Hg2SSe in P-4m2, V_Se^×, 32-atom supercell, referenced to the pure elements; DFT-LDA (remark: doubtful: it includes the strain energy of another functional's geometry); ΔEf: 2.02 eV
ZrGe3Si2N8 in R-3m, V_N^× (next to 1 Si), 28-atom supercell; GGA-PBEsol; computed electronic gap between occupied and empty levels: 0.000 eV
GeZrO4 in Cmmm; HSE06@PBE; computed electronic band gap: 3.11 eV
wurtzite BP in P63mc; rVV10; computed maximum bandgap in the neighbourhood of the Fermi energy: 1.212 eV; computed electronic gap between occupied and empty levels: 1.212 eV [expt.: BP (F-43m): band gap = 2.0 eV (300 K)]
GaIn2SbAs2(11-20) surface in P3m1, 6.5 Å thick film; GGA-PBEsol; ionization potential (IP): 4.85 eV
Zr2HfCN2 in Imm2, Cl_N (site 1 of 2), Cl doping level: 25%; revTPSS; density of electronic states g(E) within roughly 0.4 eV on either side of the Fermi level: 0.286 states/eV per atom
WP in P-6m2, V_P^×, W-rich limit, 36-atom supercell; PET-OMat-S (machine-learned potential); ΔEf: 1.84 eV
AlGa2InSe6 in R3, V_Ga^× (site 1 of 2), 30-atom supercell, referenced to the pure elements; PET-OMAD-S (machine-learned potential); ΔEf: 2.75 eV
Ga2MgO4 in I41/amd, Ge_Ga, 1 in every 8 substituted; PET-MAD-S 1.6 (machine-learned potential); substitution energy E_sub: 1.59 eV
WMo3S8 in Imm2, V_S^× (site 3 of 4), 24-atom supercell; HSE06@PBE; computed maximum bandgap in the neighbourhood of the Fermi energy: 0.783 eV; computed electronic gap between occupied and empty levels: 0.783 eV
ZrSiTe in P4/nmm, neutral Te interstitial, 24-atom cell; GGA-PBEsol; largest host-atom relaxation distance: 2.249 Å
rock-salt KF(001) surface, 16.0 Å thick film; HSE; computed electronic band gap: 6.73 eV [expt.: bulk KF (Fm-3m): band gap = 10.9 eV]